Computed values

Compound	Space group	Theory	Volume [Å^3/atom]	lab value
Sr₃Ag₄Te	R3̄m, No. 166	r2SCAN+rVV10	28.9	-
CsI₄	P2₁/c, No. 14	r2SCAN+rVV10	45.6	-
L10 PtCd	-	DFT (r2SCAN)	17.0	-
Pm2GeBr2	R-3m	optB86b-vdW	30.4	-
CaSnP2S6	Pc	r2SCAN+rVV10	22.2	-
KAsS₂	Cc, No. 9	r2SCAN+rVV10	28.0	-
Cs₂Pb₂ClF₅	P4mm, No. 99	DFT (r2SCAN)	25.5	-
zircon-type LuPO₄	-	DFT (r2SCAN)	11.5	volume = 11.45 Å³/atom (diffraction)
LaCuSe₂	P2₁/c, No. 14	DFT (r2SCAN)	23.4	volume = 23.06 Å³/atom (diffraction)
MgCoN	P6̄m2, No. 187	DFT (r2SCAN)	13.8	-
Pt₂Si	I4/mmm, No. 139	DFT (r2SCAN)	15.5	volume = 15.49 Å³/atom (diffraction)
NbRhSi	Pnma	DFT (r2SCAN)	14.6	volume = 14.48 Å³/atom (diffraction)
ZnNiTe	F4̄3m, No. 216	r2SCAN+rVV10	17.4	-
MgMoO₄	Cmcm, No. 63	DFT (r2SCAN)	13.1	MgMoO4 (C2/m): volume = 13.23 Å³/atom (293 K, diffraction)
LiBi(CO₃)₂	R3̄, No. 148	DFT (r2SCAN)	11.0	-
Ba₂PtBi₂	Immm, No. 71	DFT-PBEsol	33.1	-
SrPdZn	Pnma, No. 62	DFT (r2SCAN)	22.2	-
CsTeF₅	P1, No. 1	DFT (r2SCAN)	19.6	-
CdI2-type ZrTe₂	-	DFT (r2SCAN)	32.5	-
Li₃TlN	P3m1, No. 156	r2SCAN+rVV10	14.3	-
Li3ScC4	Immm	DFT (r2SCAN)	11.9	-
LuNiSn₄	Cmmm, No. 65	DFT (r2SCAN)	22.6	-
Tl₃CuO₂	C2/c, No. 15	BEEF-vdW	24.6	-
MgHfOs2	Fm-3m	DFT (r2SCAN)	16.0	-